Simulation summary

Calculations on B5N2PAs2 [Cm] with r2SCAN yield a lowest optical phonon at the zone centre (negative if imaginary) of 131.8 cm⁻¹.
With LAK, we obtain for RhIrBaO6 [P312] (+1% uniaxial strain along [0001], other dimensions held) a density of states within about 0.2 eV of the Fermi level of 0.376 states/eV per atom.
Calculations on Cs4K3RbTe4 [P-43m] with r2SCAN (remark: doubtful) yield a hole mass (harmonic mean over directions) of 2.297 m_e.
With PET-OMAD-S (machine-learned potential), we obtain for Ga7P4Sb3 [R3m] a bulk modulus of 63 GPa.
In the lab, Mn2CaP2 (P-3m1) shows an ordered moment of 4.2 μB (single crystal, for Mn, 6 K, single-crystal neutron diffraction). With HISS, we obtain for Mn2CaP2 [P-3m1] a largest spin moment on one atom of 4.572 μB.
Calculations on Pt10RhIr [C2/m] (+4.5% biaxial strain in the (001) plane) with PBEsol (remark: doubtful) yield an energy relative to the unstrained cell of 45.59 meV/atom.
Calculations on Cu3Rh2 [R-3m] with MACE-MPA-0 (machine-learned potential) yield a bulk modulus of 132 GPa.
With HSE06, we obtain for Al2GaP3 [Imm2] (-1% uniaxial strain along [100]) a theoretical smallest direct gap of 2.574 eV.
With PET-OMat-S (machine-learned potential), we obtain for IrCr2 [Cmcm] (remark: without LO-TO splitting) a highest zone-center phonon of 266 cm⁻¹.
With PBEsol, we obtain for Cu2PtMn [I4/mmm] (+1.5% uniaxial strain along [110]) a density of states within about 0.2 eV of the Fermi level of 0.413 states/eV per atom, a mean Fermi velocity of 5.870 10⁵ m/s, a spin polarisation near the Fermi level of -14.37 %, a largest spin moment on one atom of 3.665 μB, an energy relative to the unstrained cell of 1.602 meV/atom and a uniaxial stress, positive in tension of 2.633 GPa.
Calculations on TaCaN2 [R-3m] with PET-MAD-S 1.6 (machine-learned potential) yield a lowest optical phonon at the zone centre (negative if imaginary) of 171.7 cm⁻¹.
With LDA, we obtain for SnCd2Mg [P4/mmm] a formation energy of -0.07 eV per atom.
Calculations on HfAsP [P4/nmm] with OFR2 (remark: doubtful: it includes the strain energy of another functional's geometry) yield a formation energy of -0.90 eV per atom.
With HSE06, we obtain for Al3V2Nb [C2/m] a theoretical band gap of 0.00 eV.
Calculations on Mo5Sc [Cmmm] with HSE06 yield an elastic Debye temperature of 450.6 K.
With mBEEF, we obtain for PdZrMg2 [P4/mmm] (remark: doubtful) a mean Fermi velocity of 3.327 10⁵ m/s.
Calculations on Al2Zn2MgLa [P-3m1] with HSE06 yield a density of states within about 0.2 eV of the Fermi level of 0.390 states/eV per atom.
With HSE06, we obtain for Ga2AlP2Bi [I-4m2] (on the lattice of Ga2AlP2Sb) a theoretical smallest direct gap of 0.692 eV.
Calculations on ScY2CdC [P4/mmm] with HSE06 yield a lowest optical phonon at the zone centre (negative if imaginary) of 91.21 cm⁻¹.
Calculations on hexagonal diamond silicon (+1.5% biaxial strain in the (0001) plane) with LDA yield a lowest optical phonon at the zone centre (negative if imaginary) of 95.83 cm⁻¹.
With r2SCAN, we obtain for YSc3O8 [Cm] (+1.6% biaxial strain in the (010) plane, other dimensions held) a mean distance to the nearest neighbour of 1.920 Å, a shortest distance from Sc to its first shell of neighbours of 2.078 Å and a longest distance from Sc to its first shell of neighbours of 2.334 Å.
Calculations on Al3GaInSb5 [Imm2] with TM (remark: doubtful: it includes the strain energy of another functional's geometry) yield a formation energy of -0.04 eV per atom.
With r2SCAN, we obtain for CaKI2Br [P1] (+2% biaxial strain in the (001) plane) (remark: without LO-TO splitting) a highest zone-center phonon of 191 cm⁻¹.
With rSCAN, we obtain for Cd2Pt [Cmcm] a density of states within about 0.2 eV of the Fermi level of 0.321 states/eV per atom.